At the PET-OMat-S+D3(BJ) (machine-learned potential) level, trigonal Mg2SiO4 [P-3m1, #164] ((10-10) in-plane biaxial strain of +3%) shows a mean atomic volume of 11 Å3/atom. Experimentally, unstrained Mg2SiO4 (Pnma) has a volume of 10.31 Å³/atom (77 K, diffraction).
At the PET-MAD-S 1.6 (machine-learned potential) level, rhombohedral Si2C3 [R3m, #160] (P = 12 GPa) shows a mean atomic volume of 9 Å3/atom.
According to MEAM (force field), hexagonal close-packed Li has a mean atomic volume of 21 Å3/atom. In experiments on it, the volume is 21.34 Å³/atom (78 K, diffraction).
According to LDA, AlBN2 [P-3m1] has a mean atomic volume of 12 Å3/atom.
According to PBEsol, ThCr2Si2-type SrPd2Sb2 [I4/mmm] has a mean atomic volume of 23 Å3/atom.
At the MS2 level, cubic LiAgS [F-43m, #216] shows a mean atomic volume of 18 Å3/atom.
At the PBEsol level, trigonal BiAlPAs [P3m1, #156] shows a mean atomic volume of 27 Å3/atom.
At the WC level, MnZn [Pm-3m] shows a mean atomic volume of 13 Å3/atom. In experiments on it, the volume is 14.47 Å³/atom (diffraction).
At the PBEsol level, tetragonal CrFe2Co2Ni7 [P-4m2, #115] shows a mean atomic volume of 11 Å3/atom.
At the SevenNet-l3i5 (machine-learned potential) level, tetragonal Pb3ZrTi2O9 [P4mm, #99] (remark: doubtful: it relaxed to a cell whose proportions differ from the given one's by over 8%) shows a mean atomic volume of 15 Å3/atom.
At the MACE-MPA-0 (machine-learned potential) level, cubic MnCrTi2 [Fm-3m, #225] shows a mean atomic volume of 13 Å3/atom.
According to PBEsol, CsCl-type CaHg has a mean atomic volume of 26 Å3/atom.
According to PBEsol, monoclinic Ta2Nb3TiC6 [Pm, #6] has a mean atomic volume of 11 Å3/atom.
At the r²SCAN+D3(BJ)-ATM level, monoclinic SrSnS2 [P21/c, #14] shows a mean atomic volume of 26 Å3/atom.
At the PBE level, cubic double perovskite Ba2BiTaO6 shows a mean atomic volume of 16 Å3/atom.
At the MACE-MPA-0 (machine-learned potential) level, PbSe2O5 [P21/c] (-1.5% uniaxial strain along [010]) shows a mean atomic volume of 18 Å3/atom. Experimentally, unstrained PbSe2O5 (P21/c) has a volume of 15.58 Å³/atom (295 K, diffraction).
At the MACE-MPA-0+D3(BJ) (machine-learned potential) level, trigonal Ga6AsN5 [P31m, #157] ((0001) in-plane biaxial strain of +2.4%) shows a mean atomic volume of 13 Å3/atom.
At the revPBE level, monoclinic TiMoH [Cm, #8] shows a mean atomic volume of 12 Å3/atom.
According to r2SCAN, β-WSi2 ((10-10) in-plane biaxial strain of +0.75%) has a mean atomic volume of 14 Å3/atom. In experiments on unstrained WSi2 (I4/mmm), the volume is 13.48 Å³/atom (diffraction).
According to GFN1-xTB (tight binding), orthorhombic Ga3Al3NAs5 [Pmm2, #25] ((001) in-plane biaxial strain of -1.6%) has a mean atomic volume of 20 Å3/atom.
According to GFN1-xTB (tight binding), monoclinic ordered InP0.375As0.625 [Pm, #6] (Pm ordering, 46% unlike pairs) has a mean atomic volume of 27 Å3/atom.
At the LDA level, Sn2SSe [Pmn21] shows a mean atomic volume of 24 Å3/atom.
According to r2SCAN, tetragonal Hf2GeSiS2 [P-4m2, #115] has a mean atomic volume of 17 Å3/atom.
At the rVV10 level, orthorhombic GaB2Sb2P [Amm2, #38] shows a mean atomic volume of 24 Å3/atom.